First-principles data

Q: What does MACE-MPA-0 (machine-learned potential) give for Li2SnN2 [P-3m1]?
A: The volume per atom is 10.4 Å^3/atom.

Task: estimate the DFT-LDA result for wurtzite tin monocarbide.
Answer: E_f 0.84 eV atom⁻¹

Q: What does DFT (PBEsol) give for Pt2Ni6GeSi7 [Pm]?
A: The density of electronic states g(E) within roughly 0.4 eV on either side of the Fermi level is 0.307 states/eV per atom.

Q: What does DFT (PBEsol) give for vanadium(II) sulfide [P-6m2]?
A: The volume per atom is 12.9 Å^3/atom.
Experimentally, VS (P63/mmc) has a volume of 14.21 Å³/atom (diffraction).

Task: estimate the r2SCAN+rVV10 result for lanthanum aluminium oxide [P3m1] (with the lattice vectors of LaScO3).
Answer: calculated bandgap energy 2.51 eV
Experiment gives unstrained LaAlO3 (perovskite, R-3c) a band gap of 5.6 eV.

Task: estimate the r2SCAN meta-GGA result for rock-salt rubidium iodide (pressure: 1.5 GPa).
Answer: me* 0.33 m₀
Experimentally, RbI (Fm-3m) at ambient pressure has an electron mass of 0.365 mₑ (the bare band mass, the polaron's being 0.72).

Task: estimate the PBE+D3(BJ) result for PtCdSb3 [I4mm].
Answer: density of electronic states g(E) within roughly 0.2 eV on either side of the Fermi level 0.502 states/eV per atom

Task: estimate the DFT (PBEsol) result for Ti4Ni7Ge6 [Im-3m].
Answer: calculated bandgap energy 0.00 eV